Simulation summary

(1 0 0) orthorhombic ZnSiN<sub>2</sub> surface, 5.2-Å-thick slab / PBEsol / computed bandgap 2.3 eV
(0 0 1) KCl surface, 12.5-Å-thick slab / HSE06 / valence band maximum below the vacuum level 7.2 eV [expt.: KCl (Fm-3m): ionisation energy 8.6 eV (slow-electron absorption)]